Calculated properties

YTeS (space group #8) by HSE -> average volume per atom 28.8 Å³/atom
Ti2GaN (space group R-3m) by GGA-PBEsol -> average volume per atom 12.7 Å³/atom
Pb5Ge2Sn3 (space group #44), +1% biaxial strain in the (010) plane by GGA-PBEsol -> average volume per atom 35.7 Å³/atom
D019 Ni3In, -1.6% uniaxial strain along [0001] by GGA-PBEsol -> average volume per atom 12.4 Å³/atom
Rb4K8SbAsBi2 (space group Imm2), at 4 GPa by GGA-PBEsol -> average volume per atom 34.5 Å³/atom
bcc Ag, at 2 GPa by MS2 -> average volume per atom 16.6 Å³/atom [lab value: Ag (Fm-3m) at ambient pressure: volume 17.06 Å³/atom (diffraction)]
Ta5V2 (space group #166) by GGA-PBEsol -> average volume per atom 16.3 Å³/atom
MgZr3N4 (space group I4/mmm) by WC -> average volume per atom 11.6 Å³/atom